Calculated properties

TiMoCo3Pt3 (P-4m2), on the lattice of TiMoCo3Al3; r²SCAN; total magnetic moment per atom 0.48 μ_B/atom
Cu2CoI4 (Fmm2), +0.75% biaxial strain in the (001) plane; r²SCAN; total magnetic moment per atom 0.00 μ_B/atom
Mn3NbFe2 (No. 123); GGA-PBEsol; total magnetic moment per atom 1.17 μ_B/atom
Ti3VS3Se5 (P3m1), +3% uniaxial strain along [1-100]; LDA; total magnetic moment per atom 0.04 μ_B/atom
CaCrIrGe2 (No. 119); r²SCAN; total magnetic moment per atom 0.58 μ_B/atom
CaWMnP2 (No. 119), -1% strain applied along the [100] axis; r²SCAN; total magnetic moment per atom 0.60 μ_B/atom
MnB4 (No. 58); vdW-DF2; total magnetic moment per atom 0.11 μ_B/atom
Cs2Cu2CrTe4 (No. 12); LDA; total magnetic moment per atom 0.31 μ_B/atom
Fe3Sn (No. 194); LDA; total magnetic moment per atom 1.55 μ_B/atom; vs experimental value: net moment 1.7 μB/atom (at 2 K, by SQUID magnetometry, on a single crystal)
Ti2MnFeIr2Al2 (No. 115); GGA-PBEsol; total magnetic moment per atom 0.11 μ_B/atom
Co3CuInBi (No. 156); WC; total magnetic moment per atom 0.24 μ_B/atom
EuAu (No. 63); LDA; total magnetic moment per atom 3.52 μ_B/atom
LiNbO3-type TiMnO3, at 7.5 gigapascals; GGA-PBEsol; total magnetic moment per atom 0.00 μ_B/atom
Ru2Ag2Co (No. 160); GGA-PBEsol; total magnetic moment per atom 0.28 μ_B/atom
Fe3PdTe8 (No. 12); MS-B86bl; total magnetic moment per atom 0.27 μ_B/atom
Cr2GaN (R3m); r²SCAN; total magnetic moment per atom 1.19 μ_B/atom
SrFeBi2O6 (R3), spins parallel; HSE06; total magnetic moment per atom 0.40 μ_B/atom
Ru4IrCo (No. 156), -0.8% strain applied along the [11-20] axis; vdW-DF2; total magnetic moment per atom 0.21 μ_B/atom
MnFePtPd (No. 44); r²SCAN; total magnetic moment per atom 0.00 μ_B/atom
Fe3Cu4 (No. 146), with the lattice vectors of Fe3Ni4; GGA-PBEsol; total magnetic moment per atom 0.96 μ_B/atom
CmO2 (No. 225), ε_biax = -1% in the (111) plane; PBEsol+U; total magnetic moment per atom 2.00 μ_B/atom
CrCo2Sn (Fm-3m); optB86b-vdW; total magnetic moment per atom 1.00 μ_B/atom
SrCo2O3 (No. 65); GGA-PBEsol (remark: doubtful); total magnetic moment per atom 0.45 μ_B/atom
AgFeO2 (No. 194), +−+− spin arrangement; GGA-PBEsol; total magnetic moment per atom 0.00 μ_B/atom